DFT results

| Compound | Space group | Theory | Result | experiment |
|---|---|---|---|---|
| MnGeP2 chalcopyrite | - | r2SCAN0 | volume per atom 21.1 Å3/atom | - |
| rock-salt AgBr | Fm-3m | r2SCAN0 | Debye temp. 150 K | Debye temperature = 140 K (calorimetric, fit at T near theta/2) |
| tetragonal KN3 | - | PBE0 | volume per atom 17.0 Å3/atom | volume = 16.62 Å³/atom (diffraction) |
| L12 Fe3Pt | Pm-3m | PBE0 | Fe spin magnetic moment ms 3.34 μB; Pt spin magnetic moment ms 0.28 μB | ordered moment = 2.7 μB (ordered fcc, for Fe), ordered moment = 0.5 μB (ordered fcc, for Pt) |